compound & space group & theory & result \\
\hline
Hf$_3$PbSi$_4$O$_{16}$ & #115 & r²SCAN+rVV10 & ρ 7.06 g/cm^3; decomposition energy ΔE$_d$ (compound minus competing phases) 26 meV/atom; cohesive energy 6.78 eV per atom \\
CaLu2O4 & Pnma & an estimate of Ce³⁺'s light (PBEsol ΔSCF and a learned potential's force constants, scaled to measurement) & est. Ce(III) 5d-to-4f transition energy in emission 2.36 eV \\